| Formula | Symmetry | System | measured | Theory | Calculated band gap [eV] |
|---|---|---|---|---|---|
| CoIrNi₂Si₈ | R3̄m, No. 166 | +2% uniaxial strain along [0001], other dimensions held | - | DFT (PBEsol) | 0.00 |
| Mg₂PbZrO₆ | Fm3̄m, No. 225 | - | - | HSE06@PBE | 2.12 |
| ordered ZnSe₀.₅Te₀.₅ | P3m1, No. 156 | - | ZnSe0.5Te0.5 (alloy, F-43m): band gap = 2.12 eV | r2SCAN+rVV10 | 1.00 |
| Cd₃ZnSSe₃ | Cm, No. 8 | +1% biaxial strain in the (001) plane | - | DFT (PBE) | 0.55 |
| Ba4BiAs | Cmcm | +2.25% biaxial strain in the (100) plane | - | DFT (PBE) | 0.00 |
| Mg₅Zn₂O₇ | I4/mmm, No. 139 | +2.4% uniaxial strain along [001], other dimensions held | - | DFT (PBEsol) | 2.20 |
| Nb2O5 | Pbam | -0.75% biaxial strain in the (001) plane | unstrained Nb2O5 (amorphous): band gap = 3.4 eV | DFT (PBE) | 2.52 |
| ZrSiO₄ | I4₁/amd, No. 141 | +1.5% uniaxial strain along [001] | unstrained ZrSiO4 (I41/amd): band gap = 7.1 eV (estimate from synchrotron-excited luminescence spectra) | r2SCAN meta-GGA | 5.29 |
| ordered GaP₀.₅Sb₀.₅ | P4̄m2, No. 115 | on the lattice of Ga2AsSb | - | PBEsol+SOC | 0.00 |
| Ta₃NbC₂N₂ | P3m1, No. 156 | -1% uniaxial strain along [0001] | - | DFT (PBE) | 0.00 |
| NaBiSeTe | P3m1 | - | - | DFT (PBE) | 1.04 |
| Ba2HfS4 | I4/mmm | - | - | HSEsol | 1.56 |